Computed values

[DFT-PBE] YLuO₃ in No. 156: C13 = 99.20 GPa, C33 = 182.7 GPa, C44 = 79.21 GPa, ν_VRH = 0.372, polycrystalline longitudinal elastic wave velocity vl = 5.136 km s⁻¹, transverse elastic wave velocity in the polycrystal = 2.320 km s⁻¹
[AM05] α-PbCsBr₃, +2% biaxial strain in the (111) plane: volume per atom = 42.6 Å^3/atom [observed: unstrained PbCsBr3 (Pm-3m): volume = 40.45 Å³/atom (diffraction)]
[r2SCAN+D3(BJ)] Ga₂TeSe in No. 160: formation enthalpy = -0.52 eV atom⁻¹
[GW (G₀W₀@PBE)] Zn₂SSe in No. 115: calculated Eg (direct) = 2.531 eV
[DFT-PBEsol] Co₅Fe₃ in No. 38, -1.2% biaxial strain in the (001) plane: volume per atom = 10.6 Å^3/atom
[DFT-r2SCAN] LaS₂ in No. 129: calculated energy band gap = 0.00 eV
[DFT-r2SCAN] Te2Nb2O9 in Fdd2 (remark: doubtful: it includes the strain energy of another functional's geometry): formation enthalpy = -1.95 eV atom⁻¹
[DFT-r2SCAN] In₂GaBP₄ in No. 6: volume per atom = 20.5 Å^3/atom
[DFT-r2SCAN] NiCoRu₆Si₄ in No. 6: density of states within about 0.4 eV of the Fermi energy = 0.828 states/eV per atom
[DFT (LDA)] In8P5As3 in Pm: formation enthalpy = -0.20 eV atom⁻¹
[DFT-HSE06] Ti₃HfO₈ in No. 12, +2.4% biaxial strain in the (001) plane: calculated energy band gap = 3.30 eV
[MACE-MPA-0 (machine-learned potential)] TaW2N3 in Amm2: lowest zone-center optical phonon frequency (negative if imaginary) = 103.8 cm-1
[DFT-r2SCAN] SnCu₂Ag in No. 216: density of states within about 0.2 eV of the Fermi energy = 0.213 states/eV per atom, Fermi velocity averaged over the Fermi surface = 12.72 10⁵ m/s
[DFT-PBE] Sn₆Ni₆Sm in No. 191: lattice parameter a = 5.463 Å, lattice constant c = 8.658 Å
[r2SCAN+rVV10] rocksalt YN in No. 225: volume per atom = 14.6 Å^3/atom [observed: volume = 14.65 Å³/atom (diffraction)]
[DFT-PBEsol] NiPdPtFe in No. 25: calculated energy band gap = 0.00 eV
[PET-OMat-S (machine-learned potential)] W₄V₃N₇ in No. 156, +1.6% uniaxial strain along [0001]: strain energy per atom = 4.899 meV/atom, uniaxial stress σ (positive in tension) = 9.934 GPa
[rev-vdW-DF2] GaSb, -1.5% uniaxial strain along [111]: volume per atom = 29.9 Å^3/atom
[rev-vdW-DF2] PbBr₂ in No. 62, -2% uniaxial strain along [100]: volume per atom = 36.0 Å^3/atom
[PET-OMat-S (machine-learned potential)] AuInSb₂ in No. 156: bulk modulus = 43 GPa
[DFT-PBEsol] SnGe₇ in No. 146, +3.6% biaxial strain in the (0001) plane: calculated energy band gap = 0.00 eV [observed: SnGe7 (alloy, Fd-3m): band gap = 0.49 eV (film, 4 K, photoluminescence peak)]
[DFT (LDA)] NiCoO₃ in No. 148, -1.5% biaxial strain in the (0001) plane: calculated energy band gap = 0.00 eV
[DFT-PBEsol] GeBi₂Sb₂S₇ in No. 156 (remark: doubtful: it includes the strain energy of another functional's geometry): formation enthalpy = -0.36 eV atom⁻¹
[DFT-PBE] Li8HfO6 in R-3: harmonic average of the effective mass of holes over crystal directions = 1.250 m0